First-principles data

1. ZrTaN2 in P-6: SevenNet-l3i5 (machine-learned potential) heat of formation -1.33 eV per atom
2. ordered SnTe₀.₅Se₀.₅ in P4/mmm: rev-vdW-DF2 single-crystal elastic constant C44 15.25 GPa, Poisson's ratio (Voigt–Reuss–Hill average) 0.248, longitudinal wave velocity of the polycrystalline aggregate 3.674 km/s, polycrystalline transverse sound velocity 2.127 km/s, Θ_D (elastic) 226.3 K
3. ZrSiC₂ in Cm, ε_[001] = -1%, uniaxial: GGA-PBE E_strain 1.281 meV atom⁻¹, σ_uniaxial (tensile > 0) -3.259 GPa
4. potassium metaantimonate (KSbO₃) in R3̄: GGA-PBE crystal density 4.299 g/cm³, mean distance to the closest neighbouring atom 2.149 Å, cell parameter a 5.489 Å, cell length c 18.55 Å, avg. NN distance at the K site (3 neighbors) 2.613 Å [observed: a = 5.361, c = 18.211 Å (diffraction)]
5. AlBP₂ in R3m: GGA-PBEsol heat of formation -0.20 eV per atom
6. ordered Ge₁.₅Si₁.₅N₄ in C2, ε_[001] = +2.4%, uniaxial: GGA-PBE average electron effective mass 0.38 m0
7. YLiF₂I₂ in R3m: optB88-vdW hole eff. mass (directional harmonic avg.) 0.778 m0
8. zirconium diphosphide (ZrP₂) in Pnma, ε_[010] = +3%, uniaxial: GGA-PBEsol electronic DOS in a window of about ±0.4 eV centered on the Fermi energy 0.182 states/eV per atom
9. NiRu₅ in P6̄m2: LDA electronic DOS in a window of about ±0.2 eV centered on the Fermi energy 0.924 states/eV per atom
10. Mn₂PCl in P6̄m2: GGA-PBE theoretical minimum direct energy gap 0.546 eV
11. LiSrTiH6 in F-43m: r²SCAN magnetic moment 0.11 μ_B/atom
12. ZrSnS₄, free-standing 2D crystal: r2SCAN+rVV10 ionization potential 6.90 eV
13. ordered PtS₀.₅Se₁.₅, free-standing 2D crystal: rev-vdW-DF2 (remark: doubtful) average electron effective mass 0.35 m0
14. GaInSe₃ in R3̄: PBE+D3(BJ) V/N 23.8 Å³ per atom
15. Ag2H6SeSO10 in P1: GGA-PBEsol B_0 31 GPa
16. ordered Zr₀.₄Ti₀.₆N in I4/mmm, under biaxial strain of +0.75% in the (001) plane: r²SCAN electronic DOS in a window of about ±0.2 eV centered on the Fermi energy 0.417 states/eV per atom
17. hcp silver in P6₃/mmc, under biaxial strain of -1.2% in the (0001) plane: r²SCAN V/N 17.1 Å³ per atom [observed: unstrained Ag (P63/mmc): volume 17.81 Å³/atom (diffraction)]
18. rock-salt SnAs in Fm-3m: GGA-PBE theoretical bandgap 0.00 eV
19. YB2C2 in P4/mbm: GGA-PBEsol (remark: doubtful: it includes the strain energy of another functional's geometry) heat of formation -0.48 eV per atom
20. scheelite-type strontium tungstate, ε_[001] = +2.4%, uniaxial: GGA-PBEsol (remark: without LO-TO splitting) highest optical phonon frequency at Γ 911 cm⁻¹ [observed: unstrained SrWO4 (I41/a): highest zone-centre phonon 921 cm⁻¹ (room-temperature Raman scattering)]
21. TaCu₃As₂I₂ in Cmm2, under biaxial strain of +0.75% in the (010) plane: GGA-PBEsol (remark: doubtful) longest Cu bond length in the first coordination shell 3.075 Å
22. Zn₆S₄TeSe in R3: GGA-PBEsol theoretical minimum direct energy gap 1.400 eV
23. WTa in Cmmm, ε_[010] = +1%, uniaxial: SevenNet-0 (machine-learned potential) E_strain 0.808 meV atom⁻¹, σ_uniaxial (tensile > 0) 1.509 GPa
24. Cd₂MgTe₃ in P3m1, under biaxial strain of -1% in the (0001) plane: GGA-PBEsol V/N 33.5 Å³ per atom
25. W₂TaN₃ in P3̄m1: GGA-PBE (remark: doubtful: it includes the strain energy of another functional's geometry) heat of formation -0.14 eV per atom
26. NiIrSi₄ in R3̄m: GGA-PBE electronic DOS in a window of about ±0.2 eV centered on the Fermi energy 0.238 states/eV per atom
27. NbY₃O₇ in Cmmm: r²SCAN V/N 13.4 Å³ per atom
28. Co₇PtSi₄ in Pmm2: GGA-PBEsol electronic DOS in a window of about ±0.4 eV centered on the Fermi energy 0.959 states/eV per atom, spin polarization P close to the Fermi level -7.54 %, maximum local spin moment 0.269 μ_B
29. Sn₂Cu₃Ag₃ in Pm, under biaxial strain of +3% in the (001) plane: GGA-PBEsol electronic DOS in a window of about ±0.2 eV centered on the Fermi energy 0.297 states/eV per atom, direction-averaged in-plane stress σ_ip (positive for tension) 4.579 GPa
30. silicon carbide (SiC) in P3m1, P = 0.5 GPa: rev-vdW-DF2 V/N 11.0 Å³ per atom [observed: SiC (R3m) at ambient pressure: volume 10.33 Å³/atom (diffraction)]
31. ordered Ge₀.₅Si₂.₅N₄ in Pm, under biaxial strain of -3.6% in the (100) plane: GGA-PBE theoretical minimum direct energy gap 4.544 eV
32. rock-salt VO in Fm-3m, +3% biaxial strain in the (110) plane: LDA electronic DOS in a window of about ±0.4 eV centered on the Fermi energy 0.822 states/eV per atom, maximum local spin moment 1.387 μ_B